r2SCAN meta-GGA run on CaAu₂AgZn₂ (P3̄m1) finished: volume per atom = 19.1 Å³ per atom
OFR2 run on Si₂GeSn (R3m), at 4 gigapascals finished: volume per atom = 22.6 Å³ per atom
HISS run on ZrNiCuAl (P63mc) finished: volume per atom = 14.8 Å³ per atom
MACE-MPA-0 (machine-learned potential) run on AlNbO4 (F-43m) finished: volume per atom = 24.4 Å³ per atom
HSE06 hybrid DFT run on silver aluminum disulfide (AgAlS₂) (P3m1), under biaxial strain of -0.8% in the (112̄0) plane finished: volume per atom = 18.2 Å³ per atom [observed: unstrained AgAlS2 (P3m1): volume 18.14 Å³/atom (diffraction)]
PET-OMat-S (machine-learned potential) run on BaMg₂S₃ (P3̄m1) finished: volume per atom = 22.5 Å³ per atom
rev-vdW-DF2 run on V₄Cr (R3̄m), at 12 gigapascals finished: volume per atom = 12.1 Å³ per atom
DFT (PBEsol) run on SiGe (C2/c) finished: volume per atom = 21.3 Å³ per atom